First-principles data

Sn2PtS3Se3 [Cm], two-dimensional (2D) nanosheet, 1L by HSE06@PBE (remark: doubtful) → E_vac − E_VBM 6.24 eV
MnZnSe2 (manganese zinc selenide) [R3m] by GGA-PBE (remark: not the ground state) → largest atomic spin magnetic moment 4.644 μB
NaLaZn2Cd2P4 [Pm] by PET-MAD-S 1.6 (machine-learned potential) → volume 21.5 Å^3/atom
ordered Mg0.5Zn0.5Sn2O5 [Amm2], O-site N (next to 3 Sn and 1 Zn), 10% N doping by GGA-PBEsol → total spin moment ms of the cell 0.959 μB, largest atomic spin magnetic moment 0.342 μB
AlIn2Ga3N6 (aluminum indium gallium nitride) [Cm] by MACE-MPA-0+D3(BJ) (machine-learned potential) → compression modulus 155 GPa
ordered Sn0.5Ge0.5STe0.25Se0.75, two-dimensional (2D) nanosheet by HSE → computed band gap Eg 0.16 eV
intermetallic Co2AgCu [Cm], (010) slab, 7.7 Å thick film by vdW-DF-cx (remark: doubtful: it includes the strain energy of another functional's geometry) → surface energy 2.17 J/m2
Hf2ZrTaSe8 (hafnium zirconium tantalum selenide) [C2/m] by rev-vdW-DF2 (remark: doubtful: it includes the strain energy of another functional's geometry) → formation enthalpy -1.23 eV/atom
HfSnS2Se2 [Pm], sheet, 2 layers by PBE+D3(BJ) → average distance from each atom to its closest neighbor 2.589 angstrom, z_max − z_min of the atomic positions 9.213 angstrom, mean interlayer d-spacing 5.993 angstrom
CaGaGeH [P3m1], (11-20) slab, 10.4 Å thick film by PBE+D3 → E_vac − E_VBM 4.16 eV
Na3Ag2Cl5 (sodium silver chloride) [Immm] by r²SCAN (remark: without LO-TO splitting) → top zone-centre optical mode 221 1/cm
cinnabar CdTe [P3121], (10-10) surface, 17.0 Å film by PBE+D3 → computed min. direct gap 0.796 eV [experiment: bulk CdTe (F-43m): band gap = 1.44 eV]
Mg4TeO7 [F-43m], Mg-site Ga, 1 out of 8 by PBE+D3(BJ) (remark: doubtful: the k-points may have missed a band edge, or a crossing of bands) → computed widest gap in the density of states around EF 0.468 eV
ordered HgS0.5Te0.5 [R3m], Hg-site Cu (next to 1 S and 3 Te), 1 out of 14 by GGA-PBEsol → density of states N(E) averaged over approximately EF ± 0.4 eV 0.158 states/eV per atom
ordered In0.5Al0.5Sb [R3m], (11-20) slab, 4.5 Å thick film by PBE0@PBE → computed min. direct gap 2.567 eV
intermetallic HfFe2 [Fd-3m], Hf-site Ta, 1 out of 8 by r²SCAN → ΔE_sub 0.59 eV
Fe4S2TeSe, sheet by r²SCAN (remark: doubtful: it includes the strain energy of another functional's geometry) → mixing energy relative to isostructural Fe2SSe and Fe2STe sheets -1.802 meV atom⁻¹
intermetallic TiWCo6 [P4/mmm] by GGA-PBE → lattice parameter a 5.058 angstrom, cell length c 3.586 angstrom
In5As3Sb2 [R3m], (11-20) surface, 6.6 Å film by GGA-PBEsol → E_vac − E_VBM 4.78 eV
MgHg2S2Se [P3m1] by GGA-PBEsol → lattice parameter a 4.174 angstrom, cell length c 10.18 angstrom, D_calc 6.145 g/cm³, average distance from each atom to its closest neighbor 2.530 angstrom, minimum interatomic distance 2.491 angstrom
TiH (titanium hydride) [Fm-3m], neutral Ti vacancy, 54 atoms per supercell by GGA-PBEsol → density of states N(E) averaged over approximately EF ± 0.4 eV 0.849 states/eV per atom
rock salt NaCl [Fm-3m], (001) slab, 11.2 Å thick film by SCAN → computed band gap Eg 5.91 eV [experiment: bulk NaCl (NaCl structure, Fm-3m): band gap = 8.6 eV]
intermetallic Mo2Re [Fmmm], (100) slab, 7.8 Å thick film by DFT-LDA (remark: doubtful: it includes the strain energy of another functional's geometry) → surface energy 3.66 J/m2
Cd3S2Se [Imm2], (100) surface, 8.4 Å film by SCAN → electron affinity 4.26 eV